formula, symmetry, system, method, remark, result, measured
C3 Ge2 Si4 Sn1, "P3m1, No. 156", -, GGA-PBEsol, -, average volume per atom 15.2 Å³ per atom, -
spinel CdIn2O4, Fd-3m, -3% biaxial strain in the (110) plane, GGA-PBEsol, -, strain energy E_s 16.76 meV per atom; half-trace of the in-plane stress tensor (compression negative) -6.182 GPa, -
Pb1 Se3 Zr1, "P4mm, No. 99", -, GGA-PBE, -, calculated energy gap 0.74 eV, -
S8 Sn3 Zr1, "R-3m, No. 166", -, GGA-PBEsol, -, calculated minimum vertical band gap 0.650 eV, -
Ag1 Al1 Ti1, "P3m1, No. 156", -, GGA-PBE, -, c13 61.95 GPa; c33 186.4 GPa; c44 27.03 GPa, -
A7 Sb, -, at a pressure of 1 GPa, PET-OMAD-S (machine-learned potential), -, average volume per atom 29.0 Å³ per atom, "Sb (R-3m) at ambient pressure: volume 30.21 Å³/atom (299 K, diffraction)"
Ca2Pb3Sn3, P-4m2, -, PBE+SOC, doubtful: it includes the strain energy of another functional's geometry, heat of formation -0.33 eV per atom, -
Cd1 Se6 Sn1 W6, "P-6, No. 174", -, HSE03, -, calculated energy gap 0.00 eV, -